Calculated properties

With DFT (r2SCAN), we obtain for tetragonal ZnPd2 (I4/mmm) a volume of 14.3 Å³ per atom. With r2SCAN+rVV10, we obtain for Ag2BeSnTe4 (I-4) a volume of 29.8 Å³ per atom. With DFT (r2SCAN), we obtain for Ba4Hf3O10 (I4/mmm) a volume of 15.5 Å³ per atom. With r2SCAN+rVV10, we obtain for cubic ordered In0.875Al0.125P (F-43m) a volume of 24.8 Å³ per atom. With r2SCAN+rVV10, we obtain for rhombohedral BiSnZnAs (R3m) a volume of 29.6 Å³ per atom. With DFT (r2SCAN), we obtain for Nb3Co2Si (Fd-3m) a volume of 14.4 Å³ per atom. With r2SCAN+rVV10, we obtain for beta-KSiH3 a volume of 15.4 Å³ per atom. Measurements on it find a volume of 16.26 Å³/atom (diffraction). With r2SCAN+rVV10, we obtain for monoclinic Ag2NiBa6 (P2_1/c) a volume of 42.7 Å³ per atom. With DFT-PBEsol, we obtain for rhombohedral Ga3NiHf2 (R-3m) a volume of 15.5 Å³ per atom. Calculations on β-As2Te3 (R-3m) with r2SCAN+rVV10 yield a volume of 28.3 Å³ per atom. When As2Te3 (C2/m) is measured, the volume is 28.25 Å³/atom (diffraction). Calculations on tetragonal CdAgZr2 (P4mm) with DFT (r2SCAN) yield a volume of 21.1 Å³ per atom. With DFT (r2SCAN), we obtain for HfGeO4 (I41/a) a volume of 10.3 Å³ per atom. Experiment gives it a volume of 10.34 Å³/atom (diffraction). With DFT (r2SCAN), we obtain for orthorhombic TlPd2Ac (Pmma) a volume of 23.9 Å³ per atom. Calculations on tetragonal Zn2GeTe4 (I-42m) with DFT (r2SCAN) yield a volume of 31.0 Å³ per atom. With DFT (r2SCAN), we obtain for orthorhombic CuNd3O (Cmcm) a volume of 22.8 Å³ per atom. With r2SCAN+rVV10, we obtain for tetragonal In2Ir2Sr (I4/mmm) a volume of 22.2 Å³ per atom.